First-principles data

| Formula | Space group | Theory | Atomic volume [Å³ per atom] | expt. |
|---|---|---|---|---|
| Ge1 Mn8 | No. 69 | DFT (r2SCAN) | 15 | - |
| orthorhombic SiAs2 | Pbam | optB86b-vdW | 23 | SiAs2 (Pa-3): volume = 18.21 Å³/atom (diffraction) |